First-principles data

Fe₂NiPb [P4/mmm] by GGA-PBEsol (remark: without LO-TO splitting) => highest phonon wavenumber at q = 0 (without LO–TO splitting) 236 1/cm
NaLi₂LaP₂ [P-3m1] by r²SCAN => electron band mass 0.49 mₑ
Heusler TiCo₂Al [Fm-3m], [001] axis strained uniaxially by +1% by r²SCAN => total magnetic moment per atom 0.25 μ_B/atom [expt.: unstrained TiCo2Al (L2_1 Heusler, Fm-3m): saturation moment per atom 0.185 μB]
ordered SrSn₀.₅Ge₀.₅P₂ [I-4] by WC => calculated lowest direct bandgap 1.009 eV
C5H5BrIN [P21/m] by PET-MAD-S 1.6+D3(BJ) (machine-learned potential) => formation energy -0.12 eV atom⁻¹
Mg₄Hf₄Cu₃AgZn₄ [P-43m] by PET-MAD-S 1.6 (machine-learned potential) => formation energy -0.16 eV atom⁻¹
ordered Cd₀.₂₅Mg₀.₇₅O [R-3m] by HSE06 => calculated lowest direct bandgap 3.957 eV
cubic calcium metasilicate perovskite, at 3 gigapascals by rigid-ion Morse (force field) => atomic volume 9.5 Å³ per atom [expt.: CaSiO3 (P-1) at ambient pressure: volume 12.18 Å³/atom (diffraction)]
Ti₄FeC₂N₃ [R3m] by AM05 => near-Fermi-level density of states (DOS, window half-width ≈ 0.2 eV) 0.207 states/eV per atom
Cs₂BaCd₂Se₄ [C2/m] by GGA-PBEsol => a-axis length 17.16 Å, lattice parameter b 4.474 Å, lattice parameter c 8.550 Å, density 5.092 g cm⁻³, avg. NN distance r_NN 2.918 Å, β angle of the conventional unit cell 110.3 °
Ru₄Rh₂NiAl₇ [C2/m] by LDA => near-Fermi-level density of states (DOS, window half-width ≈ 0.4 eV) 0.339 states/eV per atom
Co4PdRu3 [P-6m2] by LDA (remark: not the ground state) => near-Fermi-level density of states (DOS, window half-width ≈ 0.2 eV) 1.359 states/eV per atom, near-E_F spin polarization 6.56 %, maximum site-projected spin moment 1.352 μB
Li2CdSiTe4 [I-42m] by HSE12s (remark: doubtful) => direction-averaged hole mass m_h (harmonic mean) 0.944 mₑ
3R-molybdenum disulfide, strained +4.5% in shear between [1-100] and [0001] by r2SCAN50 => calculated lowest direct bandgap 4.537 eV
akimotoite (magnesium metasilicate) [R-3], uniaxial ε_[1-100] = -4.5%, ε_⊥ = 0 by PET-OMAD-S (machine-learned potential) => strain energy per atom 25.94 meV/atom, σ (uniaxial, tension positive) -21.64 GPa
ordered Cs₀.₅K₀.₅HCl₂ [I422], using the CsKH₂Br₄ cell parameters by HSE06+BSE => lowest direct exciton binding energy 1.248 eV, first bright exciton energy E_X 4.970 eV, n_BSE(589 nm) 1.684
ZrTeSe [P1], P1 atomic arrangement with 54% mixed pairs by GGA-PBEsol => near-Fermi-level density of states (DOS, window half-width ≈ 0.4 eV) 0.355 states/eV per atom, energy relative to the Cm ordering 21.96 meV/atom
Pd₈Sn₂Bi [C2/m] by r2SCAN+SOC (remark: doubtful: it includes the strain energy of another functional's geometry) => formation energy -0.37 eV atom⁻¹
ordered Sn₀.₂₅Ge₀.₇₅Se₀.₇₅Te₀.₂₅ [Pm], (001) biaxial strain, ε = +2.4% by PBE0@PBE => calculated lowest direct bandgap 1.800 eV
La₂AlLuO₆ [Pm] by GGA-PBEsol => electron band mass 0.53 mₑ
Cu3Au-type PtCu₃, (110) biaxial strain, ε = +2% by EAM (force field) => atomic volume 12.1 Å³ per atom
Ti₂Nb₂Cr₆CoNi [P2/m] by r²SCAN => formation energy 0.07 eV atom⁻¹
UAuC₂ [P4/nmm] by HSE06 (remark: doubtful) => formation energy 0.18 eV atom⁻¹
CsMgZn3As3 [Pmm2] by GGA-PBEsol => median energy of optical excitations 3.404 eV
MnGeO₂ [Cmc2₁] by r2SCAN+rVV10 => maximum site-projected spin moment 4.375 μB
K2NiF4-type Ca2GeO4 [I4/mmm] by r²SCAN => calculated lowest direct bandgap 4.438 eV
HfMo2TiO8 [P2/m] by MACE-MPA-0 (machine-learned potential) => lowest zone-center optical phonon frequency (negative if imaginary) -204.4 1/cm
Sc₃VO₆ [R3] by MS-B86bl => near-Fermi-level density of states (DOS, window half-width ≈ 0.2 eV) 0.640 states/eV per atom, near-E_F spin polarization 100 %, maximum site-projected spin moment 1.826 μB
C₁₉Cr₂Fe₃O₁₉Sb₂ [P-1] by r²SCAN (remark: doubtful) => direction-averaged hole mass m_h (harmonic mean) 4.095 mₑ
C8H10N2 [P21/c], at 8 GPa by evGW@r2SCAN => calculated lowest direct bandgap 9.063 eV
CaMgMo2N6 [P1], -1% biaxial strain in the (010) plane by PET-OMAD-S (machine-learned potential) => atomic volume 13.7 Å³ per atom
Ti₃RuRh₂ [P4/mmm] by PET-OMat-S (machine-learned potential) => lowest zone-center optical phonon frequency (negative if imaginary) 91.40 1/cm